CoMn3Sn2V2 (R3m) by hybrid DFT (HSE06) -> volume 13.0 Å³ per atom
Hf3N4Zr2 (C2/m) by PET-OMAD-S (machine-learned potential) -> volume 12.8 Å³ per atom
NaO8P3 (C2/m), uniaxial strain ∥ [001]: -2% by CHGNet 0.3.0 (machine-learned potential) -> volume 11.2 Å³ per atom
AsS3Tl3 (R3m), +1.6% (0001) biaxial strain by DFT (LDA) -> volume 24.5 Å³ per atom [measured: unstrained AsS3Tl3 (R3m): volume = 26.41 Å³/atom (diffraction)]
Fe2Sb3 (R-3c), +1.5% biaxial strain in the (0001) plane by r²SCAN+rVV10 (remark: doubtful) -> volume 21.0 Å³ per atom
Cr8Ru (I4/mmm), +3% (001) biaxial strain by DFT (r2SCAN) -> volume 12.0 Å³ per atom
AsIn3Sb2 (Cm), uniaxial strain ∥ [010]: -0.8% by DFT-PBEsol -> volume 25.2 Å³ per atom
ZnS (zinc monosulfide) (P3m1) by DFT-PBEsol -> volume 19.2 Å³ per atom [measured: volume = 19.78 Å³/atom (diffraction)]
AuZrPO5 (C2/c) by MACE-MPA-0 (machine-learned potential) -> volume 14.4 Å³ per atom
AlB2-type hafnium diboride (P6/mmm), uniaxial strain ∥ [0001]: +1% by DFT-PBEsol -> volume 9.8 Å³ per atom [measured: unstrained HfB2 (P6/mmm): volume = 9.90 Å³/atom (diffraction)]
Ag2S2SnTe (Cmc21), uniaxial strain ∥ [100]: +1% by DFT-PBEsol -> volume 26.3 Å³ per atom
AlAu2Cu2Ga3Ta16 (I422), under 1.5 GPa by PET-MAD-S 1.6 (machine-learned potential) -> volume 16.8 Å³ per atom
AlFe3V2 (P4/mmm) by DFT-PBEsol -> volume 11.3 Å³ per atom
InBi (indium monobismuthide) (Fm-3m) by DFT (LDA) -> volume 29.1 Å³ per atom [measured: InBi (P4/nmm): volume = 29.88 Å³/atom (diffraction)]
Y2W (I4/mmm), at 2 GPa by AM05 -> volume 24.3 Å³ per atom
CoGePtSi (Pm) by DFT (r2SCAN) -> volume 13.9 Å³ per atom